compound, space group, case, experiment, method, remark, highest zone-center phonon [cm-1]
copper aluminium ditelluride, #6, P = 0.5 GPa, -, MACE-MPA-0+D3(BJ) (machine-learned potential), without LO-TO splitting, 311
AgLiSe4SiZn, #82, -, -, DFT-PBEsol, without LO-TO splitting, 421
ordered Cd0.75Hg0.25S, #156, -, -, DFT-PBEsol, without LO-TO splitting, 293
Cu6TaVZn4, #139, +1.2% [110]/[001] shear strain, -, PET-OMAD-S (machine-learned potential), without LO-TO splitting, 259
CuPdScSn, #216, -, -, BLYP, without LO-TO splitting, 178
EuSc2O4I, P4/mmm, -, -, hybrid DFT (HSE06), without LO-TO splitting, 578
B2Co2Ta, #139, "-2.25% equibiaxial strain in (110), other strain components zero", -, DFT (r2SCAN), without LO-TO splitting, 751
AuCd2GaTe4, #121, -, -, DFT (r2SCAN), without LO-TO splitting, 192
antiperovskite AlCGd3, -, -, -, HSEsol, without LO-TO splitting, 250
AuIn2Pd, #164, under biaxial strain of +3% in the (0001) plane, -, DFT (r2SCAN), without LO-TO splitting, 201
AgCl6Cs2Rh, #164, -, -, optB88-vdW, without LO-TO splitting, 292
RuTa5, #12, -, -, DFT (r2SCAN), without LO-TO splitting, 206
AgBaBiSr, #216, -, -, DFT-PBEsol, without LO-TO splitting, 100
Mg2PbSc, #123, same cell size and shape as Mg2ScSn, -, hybrid DFT (HSE06), without LO-TO splitting, 272
Y2AlN3, Immm, +2.4% biaxial strain in the (010) plane, -, DFT (r2SCAN), without LO-TO splitting, 558
zinc-blende boron monophosphide, #216, +4.5% [110]/[001] shear strain, "unstrained BP (zinc blende, F-43m): highest zone-centre phonon = 794 cm⁻¹ (300 K, Raman scattering)", GFN1-xTB (tight binding), without LO-TO splitting, 805
ordered Cd0.5Zn0.5Se0.5Te0.5, #156, "-4.5% equibiaxial strain in (0001), other strain components zero", -, Stillinger-Weber (force field), without LO-TO splitting, 337
ordered Ba0.5Sr0.25Ca0.25S, #10, under uniaxial strain of +1.5% in the [100] direction, -, DFT-PBEsol, without LO-TO splitting, 246
tetradymite (Bi2STe2), -, +2.25% [1-100]/[0001] shear strain, -, r²SCAN+rVV10, without LO-TO splitting, 203
GeIn4STe6, #164, -, -, rVV10, without LO-TO splitting, 162
Ir2PtNi, Pmmm, -, -, SG4, without LO-TO splitting, 227
Al4As3InN2, #119, -, -, PET-OMAD-S (machine-learned potential), without LO-TO splitting, 512
Ge2Si3Sn, #119, under uniaxial strain of -2.4% in the [001] direction, -, PET-MAD-S 1.6 (machine-learned potential), without LO-TO splitting, 463
FeGa2Te4, #111, "under uniaxial strain of -3.6% in the [001] direction, other dimensions fixed", -, DFT-PBEsol, not the ground state; without LO-TO splitting, 241